compound & symmetry & case & functional & remark & result & experiment \\
\hline
Mg3LaY2Zn6In3 & C2 & - & PBEsol & - & cell volume per atom 21 A^3/atom & - \\
Al$_{4}$GaP$_{3}$As$_{2}$ & Cm & - & HSE06 & - & lattice constant a 20.42 Å; b 3.931 Å; lattice constant c 5.550 Å; crystal density 3.256 g/cc; average nearest-neighbor distance 2.387 Å; conventional unit cell angle β 105.8 degrees & - \\
MgCdZn4S6 & R3 & neutral Cd vacancy, 48-atom cell & r2SCAN & - & total magnetization of the cell 2 Bohr magnetons; max. atomic spin moment m$_{s}$ 0.268 Bohr magnetons & - \\
CoPt$_{2}$(001) slab & Cmcm & 5.7 Å thick film & LDA & doubtful: it includes the strain energy of another functional's geometry & surface energy 2.9 J m-2 & - \\
CuPd$_{6}$AuSn$_{4}$(10$\bar{1}$0) slab & P$\bar{3}$m1 & 3.9 Å thick film & HSEsol & doubtful: it includes the strain energy of another functional's geometry & surface energy 1.3 J m-2 & - \\
YPtPdIn & - & (110) film, about 12 Å thick, with Al for the outermost In & PBEsol & - & calculated E$_{g}$ 0.0 eV & - \\
Ag2SnTe3 & Cmc21 & (100) surface, 13.5 Å film & r2SCAN & - & E$_{vac}$ − E$_{VBM}$ 5.0 eV & - \\
Ti$_{2}$TaW$_{2}$Mo$_{4}$(100) slab & C2/m & 12.7 Å thick film & EAM (force field) & - & surface energy 2.2 J m-2 & - \\
MnNi$_{2}$Zn & Fm$\bar{3}$m & - & HISS & - & D(E) averaged from about 0.2 eV below to about 0.2 eV above E$_{F}$ 0.175 states/eV per atom; spin polarisation in the vicinity of the Fermi level 26.39 %; max. atomic spin moment m$_{s}$ 4.098 Bohr magnetons & - \\
Mo$_{3}$VS$_{6}$Se$_{2}$ & Imm2 & As substitutional on Se (As$_\text{Se}$), 1/4 substitution & r2SCAN+D3(BJ)-ATM & - & D(E) averaged from about 0.4 eV below to about 0.4 eV above E$_{F}$ 0.455 states/eV per atom & - \\
Y$_{2}$IrNi$_{3}$Ga$_{4}$ & C222 & Pt substitutional on Ni (Pt$_\text{Ni}$) (4-fold site), 1/9 substitution & PBEsol & - & D(E) averaged from about 0.4 eV below to about 0.4 eV above E$_{F}$ 0.601 states/eV per atom & - \\
delafossite CuGaO$_{2}$ & R$\bar{3}$m & - & evGW@r2SCAN & - & calculated width of the largest electronic gap close to E$_{F}$ 2.778 eV; calculated gap between the highest occupied and lowest unoccupied levels 2.778 eV & band gap = 2.55 eV (powder, optical absorption) \\
Be2CuGaSe4 & I-42m & Co substituting for Cu, 1 in 4 & r2SCAN & - & total magnetization of the cell 1.999 Bohr magnetons; max. atomic spin moment m$_{s}$ 1.852 Bohr magnetons & - \\
Heusler MgPd$_{2}$Sb & - & - & MGGAC & - & calculated E$_{g}$ 0.0 eV & - \\
Ca$_{3}$Au$_{2}$Ga$_{7}$ & C2/m & Sc substitutional on Ca (Sc$_\text{Ca}$) (16-fold site), 1/9 substitution & HSE12 & - & D(E) averaged from about 0.4 eV below to about 0.4 eV above E$_{F}$ 0.271 states/eV per atom & - \\
Ta$_{2}$CrMn$_{8}$Al & P3m1 & neutral vacant Mn site (Va$_\text{Mn}$) (next to 3 Al, 6 Mn and 3 Ta), vs. pure elements, 36 atoms/cell & PET-OMat-S (machine-learned potential) & - & energy of formation 2.6 eV & - \\
Sc$_{4}$CoSb & C2/c & - & r2SCAN & - & calculated gap between the highest occupied and lowest unoccupied levels 0.000 eV & - \\
Mo3Ir & Pm-3n & - & r2SCAN & - & D(E) averaged from about 0.4 eV below to about 0.4 eV above E$_{F}$ 1.056 states/eV per atom & - \\
Ga$_{7}$P$_{3}$AsSb$_{3}$ & P1 & neutral vacant Ga site (Va$_\text{Ga}$) (site 2 of 7), 42-atom supercell & vdW-DF2 & - & calculated gap between the highest occupied and lowest unoccupied levels 0.000 eV & - \\
BaPbSr2Hf2S8 & Amm2 & - & r2SCAN+SOC & doubtful & harmonic average of the effective mass of holes over crystal directions 0.971 m_e & - \\
BaAuGe(11$\bar{2}$0) slab & P$\bar{6}$m2 & 4.4 Å thick film & LDA & - & D(E) averaged from about 0.2 eV below to about 0.2 eV above E$_{F}$ 1.164 states/eV per atom & - \\
Y$_{5}$ScCu$_{4}$ & P4/mmm & neutral Sc-on-Cu antisite (Sc$_\text{Cu}$) (site 1 of 2), 40-atom supercell & r2SCAN+SOC & - & D(E) averaged from about 0.4 eV below to about 0.4 eV above E$_{F}$ 0.945 states/eV per atom & - \\
Ir$_{3}$Pt(100) slab & I4/mmm & 5.8 Å thick film & PET-MAD-S 1.6 (machine-learned potential) & - & surface energy 2.7 J m-2 & - \\
4H-Ag & P63/mmc & (10-11) surface, 6.6 Å film & HSE06 & - & work function φ 4.3 eV & Ag (phase not stated): work function = 4.26 eV (relatively uncertain, photoemission) \\
ZrIn$_{2}$Ga & P4/mmm & - & r2SCAN+SOC & - & D(E) averaged from about 0.4 eV below to about 0.4 eV above E$_{F}$ 0.407 states/eV per atom & - \\
YPdZn$_{4}$ & F$\bar{4}$3m & Ta substitutional on Y (Ta$_\text{Y}$), 1/4 substitution & r2SCAN & - & D(E) averaged from about 0.4 eV below to about 0.4 eV above E$_{F}$ 0.396 states/eV per atom & - \\
Hf5ZrN6 & R32 & neutral N interstitial, 48-atom cell & r2SCAN & - & D(E) averaged from about 0.4 eV below to about 0.4 eV above E$_{F}$ 0.228 states/eV per atom & - \\
RbAmO$_{2}$F$_{2}$ & R$\bar{3}$m & - & HSE06 & doubtful & calculated E$_{g}$ 2.7 eV & - \\
Pd$_{5}$Te & Cmmm & neutral O interstitial (O$_\text{i}$), supercell size: 36 atoms, chemical potential limit: Pd-rich & HSE06 & doubtful: it includes the strain energy of another functional's geometry & energy of formation 1.1 eV & - \\
AuSnBi(11$\bar{2}$0) slab & P3m1 & 8.4 Å thick film & PBEsol & - & surface energy 0.7 J m-2 & - \\
Ta$_{3}$NbP$_{4}$(100) slab & Imm2 & 4.9 Å thick film & HSE06 & - & calculated E$_{g}$ 0.0 eV & - \\
GeO2 & Ima2 & Sn substituting for Ge, 12.5% Sn & HSE06 & - & lattice constant a 10.94 Å; b 8.609 Å; lattice constant c 5.226 Å; doped-site bond distance d$_{avg}$, averaged over the 4 nearest neighbours 1.928 Å; change in average atomic volume 3.721 % & - \\